At the MACE-MPA-0 (machine-learned potential) level, cubic thorium hexaboride (space group Pm3̄m, cubic) (under biaxial strain of -1.6% in the (001) plane) (remark: without LO-TO splitting) shows a top zone-centre optical mode of 1383 1/cm.

According to PBE, hexagonal lithium scandate (space group P6̄m2, hexagonal) (remark: without LO-TO splitting) has a top zone-centre optical mode of 515 1/cm.

According to MACE-MPA-0 (machine-learned potential), trigonal Sn₃SSe₂ (space group P3̄m1, trigonal) (3 GPa) (remark: without LO-TO splitting) has a top zone-centre optical mode of 208 1/cm.

According to PBE, tetragonal ordered Cs₀.₅Rb₁.₅HBr (space group I4/mmm, tetragonal) (remark: without LO-TO splitting) has a top zone-centre optical mode of 373 1/cm.

At the PBE level, monoclinic ordered YSc₁.₅Ga₀.₅N₃ (space group C2/m, monoclinic) (remark: without LO-TO splitting) shows a top zone-centre optical mode of 597 1/cm.

According to PBEsol, InWO3 (space group Pm-3m) (+1.5% uniaxial strain along [001], other dimensions held) (remark: without LO-TO splitting) has a top zone-centre optical mode of 478 1/cm.

According to LDA, monoclinic Ca₂Mg₄PBi₃ (space group Cm, monoclinic) (remark: doubtful; without LO-TO splitting) has a top zone-centre optical mode of 307 1/cm.

At the PBE level, PbSi3C4 (space group P3m1) (remark: without LO-TO splitting) shows a top zone-centre optical mode of 886 1/cm.

At the PBEsol level, Ru2NiAl (space group Fm-3m) (remark: without LO-TO splitting) shows a top zone-centre optical mode of 350 1/cm.

At the PBEsol level, tetragonal ordered BaHf₀.₅Zr₀.₅O₃ (space group P4/mmm, tetragonal) (uniaxial [110] strain of -1%) (remark: without LO-TO splitting) shows a top zone-centre optical mode of 729 1/cm.

According to PBEsol, cubic V₂MoRu intermetallic (space group Fm3̄m, cubic) (6 GPa) (remark: without LO-TO splitting) has a top zone-centre optical mode of 260 1/cm.

At the PBEsol level, a 2D form of zirconium ditelluride (in-plane εxx = εyy = +0.75%) (remark: without LO-TO splitting) shows a top zone-centre optical mode of 215 1/cm.

At the PET-MAD-S 1.6 (machine-learned potential) level, WAlN2 (space group P63/mmc) (remark: without LO-TO splitting) shows a top zone-centre optical mode of 722 1/cm.

According to PET-MAD-S 1.6 (machine-learned potential), rhombohedral ordered Ge₀.₉Sn₀.₁ (space group R3m, rhombohedral) (remark: without LO-TO splitting) has a top zone-centre optical mode of 281 1/cm.

According to AM05, rhombohedral indium(III) fluoride (space group R3̄c, rhombohedral) (15 GPa) (remark: without LO-TO splitting) has a top zone-centre optical mode of 599 1/cm.

At the PET-OMAD-S (machine-learned potential) level, Ti2TaNbN4 (space group R3m) (remark: without LO-TO splitting) shows a top zone-centre optical mode of 615 1/cm.

At the MACE-MPA-0 (machine-learned potential) level, YCu2PS2 (space group I4/mmm) (remark: without LO-TO splitting) shows a top zone-centre optical mode of 286 1/cm.

At the EAM (force field) level, rhombohedral TaW₃ intermetallic (space group R3̄m, rhombohedral) (remark: doubtful: it relaxed to a cell whose proportions differ from the given one's by over 8%; without LO-TO splitting) shows a top zone-centre optical mode of 170 1/cm.

According to rSCAN, a 2D form of tungsten disulphide (remark: without LO-TO splitting) has a top zone-centre optical mode of 439 1/cm.

At the rev-vdW-DF2 level, monoclinic gallium(II) selenide (space group C2/m, monoclinic) (remark: without LO-TO splitting) shows a top zone-centre optical mode of 290 1/cm. In experiments on GaSe (ε, P-6m2), the highest zone-centre phonon is 307.8 cm⁻¹ (single crystal, 298 K, A1', highest Raman-active mode, Raman scattering).

According to PBE, PtSi (space group P213) (remark: without LO-TO splitting) has a top zone-centre optical mode of 289 1/cm.

According to PET-MAD-S 1.6 (machine-learned potential), MgHg3Zn2S6 (space group P3m1) (remark: without LO-TO splitting) has a top zone-centre optical mode of 384 1/cm.

According to PBE+D3, romarchite (stannous oxide) (under biaxial strain of -0.75% in the (001) plane) (remark: without LO-TO splitting) has a top zone-centre optical mode of 489 1/cm.

At the PET-OMAD-S (machine-learned potential) level, tetragonal PtZnAl₄ intermetallic (space group I422, tetragonal) (remark: without LO-TO splitting) shows a top zone-centre optical mode of 312 1/cm.

According to SevenNet-0 (machine-learned potential), trigonal GeZrTiO₆ (space group P3m1, trigonal) (remark: without LO-TO splitting) has a top zone-centre optical mode of 601 1/cm.

According to RPBE, tetragonal ordered Sc₀.₅Al₀.₅N (space group P4/mmm, tetragonal) (remark: without LO-TO splitting) has a top zone-centre optical mode of 604 1/cm.

According to r²SCAN, trigonal AlIn₂As₂Sb (space group P3m1, trigonal) (under biaxial strain of -2.4% in the (0001) plane) (remark: without LO-TO splitting) has a top zone-centre optical mode of 354 1/cm.

According to GFN1-xTB (tight binding), monoclinic LiBi₈InTe₁₄ (lithium bismuth indium telluride) (space group P2/m, monoclinic) (remark: without LO-TO splitting) has a top zone-centre optical mode of 350 1/cm.

At the LDA level, tetragonal ordered CsCl₀.₅Br₀.₅ (space group P4/mmm, tetragonal) (under biaxial strain of +2.4% in the (001) plane) (remark: without LO-TO splitting) shows a top zone-centre optical mode of 130 1/cm.

According to PBE, trigonal PdCo₂ intermetallic (space group P3̄m1, trigonal) (remark: without LO-TO splitting) has a top zone-centre optical mode of 280 1/cm.

According to PBEsol, hexagonal niobium arsenide (space group P6₃/mmc, hexagonal) (remark: without LO-TO splitting) has a top zone-centre optical mode of 261 1/cm. In experiments on NbAs (body-centred tetragonal, non-centrosymmetric (C4v), I41md), the highest zone-centre phonon is 275 cm⁻¹ (single crystal, 300 K, Raman spectroscopy).

According to Stillinger-Weber (force field), rhombohedral Hg₆CdSe₃Te₄ (space group R3m, rhombohedral) (remark: without LO-TO splitting) has a top zone-centre optical mode of 207 1/cm.